Computed values

1. BaLa2O3 (P-3m1): MACE-MPA-0 (machine-learned potential) cell volume per atom 18 Å^3/atom
2. beryllium oxide BeO (No. 176): r²SCAN bulk modulus 179 GPa [lab value: BeO (P63mc): bulk modulus = 240 GPa]
3. GaB3N3P (No. 160): evGW@r2SCAN calculated Eg (direct) 2.799 eV
4. hafnium tungsten oxide Hf3WO8 (No. 71): r2SCAN+D3(BJ)-ATM ΔEf -3.2 eV/atom
5. Sn3GeS8 (C2): PBEsol electron band mass 0.32 m0
6. titanium tantalum niobium nitride TiTa3Nb2N6 (No. 155): PET-OMat-S (machine-learned potential) (remark: without LO-TO splitting) highest-frequency Γ mode without LO–TO splitting 653 1/cm
7. PdGa (Pm-3m): HSEsol cell volume per atom 14 Å^3/atom [lab value: PdGa (P213): volume = 14.68 Å³/atom (295 K, diffraction)]
8. ordered Sn0.5Si0.375Ge0.125 (No. 8): r²SCAN maximum zone-centre vibrational frequency of the computational cell 432.2 1/cm, E_mix (ref. SnGe and SnSi, both P-6m2) 2.398 meV/atom